Calculated properties

We ran mBEEF on the (101) AuPtCa<sub>4</sub> surface (P4/mmm) (4.0 Å slab) and found that its work function is 2.6 eV.

When vacancy-ordered double perovskite Cs2TeCl6 (Fm-3m) is calculated with PBE0@PBE, the computed smallest direct gap is 4.353 eV.

We ran DFT-PBEsol on a (110)-oriented slab of Ru<sub>3</sub>NbTi<sub>2</sub> (around 9 Å thick, {110} surface in the parent cubic setting, substitutional Co on the outermost Ru sites) and found that its average nearest-neighbor distance ⟨d<sub>NN</sub>⟩ is 2.505 angstrom, its vertical distance between the top and bottom atoms is 6.556 angstrom and its d<sub>NN</sub> between a substituted site and the rest of the film is 2.363 angstrom.

We ran TM on a neutral Sn-on-Se antisite (3-fold site) in Cr4SnSe8 (F-43m) (26-atom cell) and found that its near-Fermi-level density of states (DOS, window half-width ≈ 0.4 eV) is 0.306 states/eV per atom, its DOS spin polarization near E<sub>F</sub> is -11.34 %, its net spin magnetic moment per cell is 22.18 μ_B and its maximum local spin moment is 2.950 μ_B.

When Ca<sub>3</sub>Sr<sub>2</sub>Ba (P4/mmm) is calculated with vdW-DF, the near-Fermi-level density of states (DOS, window half-width ≈ 0.4 eV) is 1.326 states/eV per atom.

When lanthanum at the barium position (LaBa) in double perovskite TaLuBa<sub>2</sub>O<sub>6</sub> (1 of 8 replaced) is calculated with DFT-HSE06 (remark: doubtful: it includes the strain energy of another functional's geometry), the ΔE<sub>sub</sub> is 1.4 eV.

When a neutral tellurium-site vacancy (VTe) in Cs<sub>2</sub>TeI<sub>4</sub> (I4/mmm) (28-atom host supercell, chemical potentials taken from the elemental phases) is calculated with DFT-r2SCAN, the E<sub>f</sub> is 1.9 eV.

We ran SevenNet-0 (machine-learned potential) on the (110) surface of WFe2Al (P4/mmm) (12.1 Å film) and found that its surface energy per unit area is 2.2 J m-2.

When the (100) Zr<sub>4</sub>NS surface (I4<sub>1</sub>md) (7.9 Å slab) is calculated with DFT-r2SCAN, the surface energy per unit area is 1.6 J m-2.

When the (110) Ni<sub>2</sub>FeMn<sub>3</sub> surface (P4/mmm) (4.0 Å slab) is calculated with DFT-HSE06, the computed E<sub>gap</sub> is 0.0 eV.

When TaLi<sub>2</sub>O<sub>3</sub> (C2/m) is calculated with DFT-HSE06, the formation energy per atom is -2.5 eV/atom.

When CrInO<sub>3</sub> (Pnma) is calculated with DFT-PBEsol (remark: not the ground state), the maximum local spin moment is 2.497 μ_B. Measurements on CrInO3 (Pnma) find an ordered moment of 2.5 μB (for Cr, 1.5 K, neutron powder diffraction).

When Ga<sub>5</sub>N<sub>2</sub>As<sub>3</sub> (C2) is calculated with vdW-DF2, the computed HOMO-LUMO gap is 0.054 eV.

When the (100) surface of La2Sc2Ge2N (I4/mmm) (8.7 Å film) is calculated with DFT-PBEsol, the computed E<sub>gap</sub> is 0.0 eV.

We ran r²SCAN+rVV10+SOC on the (010) Al<sub>4</sub>GaIr surface (I4<sub>1</sub>/amd) (8.4 Å slab) (remark: doubtful: it includes the strain energy of another functional's geometry) and found that its surface energy per unit area is 1.6 J m-2.

We ran PET-OMat-S (machine-learned potential) on a neutral C interstitial in VPd6Sb (P4/mmm) (32-atom cell, from the pure elements) and found that its E<sub>f</sub> is 2.2 eV.

When the (101) SnAu<sub>2</sub>Sr<sub>3</sub> surface (P4/mmm) (14.4 Å slab) is calculated with DFT-PBEsol, the surface energy per unit area is 0.8 J m-2.

When ordered Mg<sub>0.5</sub>Zn<sub>0.125</sub>Cd<sub>0.375</sub>S (P1) is calculated with DFT-HSE06, the average distance between Zn and its 4 nearest neighbours is 2.380 angstrom.

We ran DFT-r2SCAN on aluminum at the silicon position (AlSi) in W<sub>2</sub>LaSi<sub>2</sub>C (P4/mmm) (1 of 8 replaced) and found that its ΔE<sub>sub</sub> is 0.5 eV.

When Sn substituting for Al in Zr2V3Al (R-3m) (1 in 4) is calculated with GAM, the ΔE<sub>sub</sub> is -0.1 eV.

We ran PET-OMat-S (machine-learned potential) on the (010) ordered NbNiGe<sub>0.5</sub>Si<sub>0.5</sub> surface (Pmc2<sub>1</sub>) (14.2 Å slab) and found that its surface energy per unit area is 2.1 J m-2.

We ran DFT-r2SCAN on Ga<sub>6</sub>In<sub>5</sub>AlO<sub>18</sub> (P1) and found that its formation energy per atom is -2.0 eV/atom.

We ran r²SCAN+D3(BJ) on a neutral Li interstitial in Sr2ScRuO6 (R-3) (30-atom cell) (remark: not the ground state) and found that its net spin magnetic moment per cell is 8 μ_B and its maximum local spin moment is 1.623 μ_B.

We ran PET-MAD-S 1.6 (machine-learned potential) on the (100) CuRu<sub>4</sub>Nb<sub>3</sub> surface (I4/mmm) (4.4 Å slab) and found that its surface energy per unit area is 2.3 J m-2.

When a neutral aluminum-on-niobium antisite (AlNb) (5-fold site) in Nb<sub>2</sub>AlScO<sub>8</sub> (Cm) (36-atom host supercell, chemical potentials taken from the elemental phases) is calculated with r²SCAN+D3(BJ) (remark: doubtful: it includes the strain energy of another functional's geometry), the E<sub>f</sub> is 4.9 eV.

When the (100) NiCoSrP<sub>2</sub> surface (I-4m2) (3.8 Å slab) is calculated with MACE-MPA-0 (machine-learned potential), the surface energy per unit area is 1.0 J m-2.

When antimony at the sulfur position (SbS) (site 2 of 2) in ScCsS<sub>2</sub> (R3m) (1 of 14 replaced) is calculated with DFT (LDA), the net spin magnetic moment per cell is 0.998 μ_B and the maximum local spin moment is 0.224 μ_B.

We ran GW (G₀W₀@r²SCAN) on a two-dimensional structure of gamma-InSe (R3m) (2 layers thick) and found that its computed smallest direct gap is 2.331 eV. As measured, bulk InSe (rhombohedral, R3m) has a smallest direct gap of 1.35 eV.

We ran TM on the (110) InAuMgCa surface (Cmc2<sub>1</sub>) (8.2 Å slab) (remark: doubtful) and found that its near-Fermi-level density of states (DOS, window half-width ≈ 0.2 eV) is 0.557 states/eV per atom.

We ran rev-vdW-DF2 on FeMnSi (P-62m) and found that its near-Fermi-level density of states (DOS, window half-width ≈ 0.4 eV) is 0.844 states/eV per atom, its DOS spin polarization near E<sub>F</sub> is 8.73 % and its maximum local spin moment is 2.751 μ_B.

When the (010) SnIrTe<sub>4</sub> surface (C2/m) (8.2 Å slab) is calculated with DFT (LDA) (remark: doubtful: it includes the strain energy of another functional's geometry), the surface energy per unit area is 0.8 J m-2.

When Cs2SrMnBr6 (P-3m1) is calculated with DFT-PBEsol, the computed maximum gap around the Fermi energy is 1.792 eV and the computed HOMO-LUMO gap is 1.792 eV.